Simulation summary

Within DFT (r2SCAN), orthorhombic Ge₃Ir₂Lu₃ (Cmcm) is found to have an average volume per atom of 19.0 Å³ per atom. Measurements on it find a volume of 19.00 Å³/atom (diffraction).
Within DFT (r2SCAN), LaRuRhP2 (I-4m2) is found to have an average volume per atom of 17.9 Å³ per atom.